First-principles data

r2SCAN gives MoTi2 (space group C2/m, #12) an ωp of 3.52 eV, an rms band velocity at the Fermi level of 2.80 ×10⁵ m/s, a ρλ of 12.2 ×10⁻¹⁶ Ω m², a minimum plasma energy ħω_p of 3.30 eV, a largest principal plasma frequency of 3.82 eV and a ρ0λ along the best axis of 10.3 ×10⁻¹⁶ Ω m².

r2SCAN+rVV10 gives Bi2O2(C4O4) (space group C2/m) a valence-band density-of-states effective mass of 1.6 mₑ, an effective density of states in the valence band at 300 K of 5e+19 cm^-3 and a splitting of the top two valence bands of 0.65 eV.

r2SCAN gives Y3Ni3Zn8 (space group Immm) a first-neighbor distance r(Ni–Zn) of 2.42 angstrom, a first-neighbor distance r(Y–Ni) of 2.89 angstrom and a first-neighbor distance r(Y–Zn) of 2.93 angstrom.

r2SCAN+rVV10 predicts that H8O8P2 (space group Pccn, #56) has a cell volume per atom of 9 Å^3/atom. Measurements on it find a volume of 10.03 Å³/atom (diffraction).

r2SCAN predicts that F4H3Li (space group R-3c, #167) has an effective hole mass parallel to the ab plane of 8.1 mₑ and a hole effective mass along c of 3.0 mₑ.

r2SCAN shifted to the HSE06 gap + spin-orbit coupling gives Cs3K2NpO6 (space group C2/m, #12) a refractive index for 589 nm light polarised parallel to the a-axis of 1.87, an index of refraction for b-polarized light (589 nm) of 1.88 and a refractive index at 589 nm normal to the ab plane of 1.91.

r2SCAN predicts that Cd5Rh2 (space group Pbam, #55) has an unscreened free-electron (Drude) plasma energy of 4.06 eV, a smallest eigenvalue of the unscreened plasma frequency tensor of 2.69 eV, a lowest plasmon energy ħω_pl of 10.47 eV, a plasmonic FOM (−Re ε/Im ε) at 633 nm of 0.04, a solar absorptance αs (opaque) of 46 % and a visible light transmittance of a 10 nm film of 36 %.

r2SCAN predicts that Al3Y5 (space group I4/mcm, #140) has a hyperbolic bandwidth of 0.00 eV and an average interband contribution to Im(ε) in the 800–2500 nm range of 37.